First-principles data

| compound | symmetry | system | functional | remark | result | measured |
|---|---|---|---|---|---|---|
| orthorhombic As1 Mn1 Tc1 | Pnma, orthorhombic | - | r²SCAN | - | largest local moment 3.95 μB; μ$_{0M}$ 0.00 T; abs(P(E$_{F}$)) 0.0 %; energy change from FM to the most stable non-FM ordering -84 meV per magnetic atom | - |
| orthorhombic B1 Li1 Si1 | Pnma, orthorhombic | spin-paired calculation | r²SCAN | - | heat of formation -0.09 eV/atom | - |
| FeOI | Pmmn | - | r²SCAN+rVV10 | - | magnetization M 0.00 μB/atom | - |
| rhombohedral Mg1 O3 Th1 | R3c, rhombohedral | - | r²SCAN | - | magnetization M 0.00 μB/atom | - |
| monoclinic Ag1 Au1 O2 Pb1 | C2/c, monoclinic | - | r²SCAN+rVV10 | - | heat of formation -0.62 eV/atom | - |
| orthorhombic S1 Se2 Sn1 Ti1 | Pnma, orthorhombic | - | HSE06+D3 | - | magnetization M 0.00 μB/atom | - |
| monoclinic Mg3 Ni2 O6 | C2, monoclinic | - | r²SCAN | - | magnetization M 0.00 μB/atom | - |
| tetragonal Hg4 Ni1 Pd1 | P4/mmm, tetragonal | - | r²SCAN | - | ρ$_{calc}$ 12.84 g/cm^3; E$_{coh}$ 1.81 eV/atom; electronic DOS g(E$_{F}$) 0.55 per eV per atom | - |
| cubic KClO4 | F-43m | - | r²SCAN | - | optical dielectric constant calculated with r2SCAN 2.04 | - |
| orthorhombic Fe3 O8 P2 | Pbca, orthorhombic | - | r²SCAN+U | - | ρ$_{calc}$ 3.56 g/cm^3; signed distance to the hull of all other phases (positive above) 57 meV per atom | Fe3 O8 P2 (sarcopside, P21/c): density 3.94 g/cm³ (calculated from X-ray cell) |
| orthorhombic Co2 Eu1 La1 O6 | Pmn2$_{1}$, orthorhombic | - | r²SCAN | - | K$_{0}$ 188 GPa | - |
| rhombohedral In1 Li1 Mn1 S3 | R3m, rhombohedral | - | r²SCAN | - | ρ$_{calc}$ 3.84 g/cm^3; signed distance to the hull of all other phases (positive above) 38 meV per atom; E$_{coh}$ 3.77 eV/atom | - |
| MoB | I41/amd | - | r²SCAN | - | volume 10.3 Å³ per atom | volume 10.23 Å³/atom (diffraction) |
| monoclinic Cl4 S1 Sm2 | C2/c, monoclinic | - | r²SCAN | 4f moments left out | magnetization M 0.00 μB/atom | - |
| tetragonal Fe1 O4 Rb1 V1 | I-4, tetragonal | - | r²SCAN+rVV10 | - | magnetization M 0.00 μB/atom | - |
| monoclinic Ga1 La1 O6 Y2 | P2$_{1}$, monoclinic | - | r²SCAN | - | volume 13.0 Å³ per atom | - |
| tetragonal Fe2 Ga1 Sc1 | I4/mmm, tetragonal | - | r²SCAN | - | magnetization M 0.00 μB/atom | - |
| orthorhombic Cs2 Ta1 Te3 | Imm2, orthorhombic | - | PBE | - | ρ$_{calc}$ 5.54 g/cm^3; signed distance to the hull of all other phases (positive above) 8 meV per atom; E$_{coh}$ 3.51 eV/atom | - |
| monoclinic Ag1 O5 Te2 | C2/c, monoclinic | - | the learned potential PET-MAD, at its own relaxed structure and not DFT's | - | V$_{0}$ (MLIP-relaxed structure) 18.91 Å³ per atom; formation energy from a machine learning potential at its own optimized geometries -0.723 eV/atom; ML-potential decomposition energy (negative if stable, all structures relaxed with the same potential) 139 meV per atom | - |
| rhombohedral Co2 Sb2 Sc1 Ta1 | R3m, rhombohedral | - | PBE | - | heat of formation -0.58 eV/atom | - |
| Nb3Cl7 | Cm | - | r²SCAN+rVV10 | - | volume 23.9 Å³ per atom | Nb3Cl7 (Cmce): volume 22.77 Å³/atom (diffraction) |
| monoclinic Mn5 O12 Y3 | Pm, monoclinic | - | a learned potential, which relaxed it where DFT didn't | - | volume of the structure optimised with an ML potential alone 10.64 Å³ per atom; MLFF formation energy at the MLFF-optimized geometry -2.720 eV/atom; energy above hull after MLIP-only relaxation 97 meV per atom | - |
| triclinic Cu1 I6 Nb1 | P1, triclinic | - | r²SCAN+rVV10 | - | magnetization M 0.00 μB/atom | - |
| triclinic Br2 Cl5 I1 | P1, triclinic | - | r²SCAN | - | optical dielectric constant calculated with r2SCAN 4.85 | - |
| D022 TiAl$_{3}$ | - | - | r²SCAN | - | ρ$_{calc}$ 3.42 g/cm^3; signed distance to the hull of all other phases (positive above) 10 meV per atom; E$_{coh}$ 4.30 eV/atom; electronic DOS g(E$_{F}$) 0.39 per eV per atom | density 3.45 g/cm³ (D0_22) |
| cubic Gd1 Ir4 Zr1 | F-43m, cubic | - | r²SCAN | - | magnetization M 1.18 μB/atom | - |
| NaAuI4 | F222 | - | PBE | - | magnetization M 0.00 μB/atom | - |
| KBiO2 | C2/c | - | r²SCAN+rVV10 | - | heat of formation -1.54 eV/atom | - |
| tetragonal Ba3 Fe2 Mn2 O8 | P-4, tetragonal | - | r²SCAN | - | magnetization M 0.00 μB/atom | - |
| monoclinic C2 Hf1 N4 | P2/m, monoclinic | - | r²SCAN+rVV10 | - | magnetization M 0.00 μB/atom | - |
| TiNBr | Pca21 | - | HSE06+D3 | - | volume 22.1 Å³ per atom | TiNBr (Pmmn): volume 18.26 Å³/atom (diffraction) |
| orthorhombic Ca1 Li1 O4 V1 | I2$_{1}$2$_{1}$2$_{1}$, orthorhombic | - | r²SCAN | - | ρ$_{calc}$ 3.17 g/cm^3; E$_{coh}$ 5.67 eV/atom | - |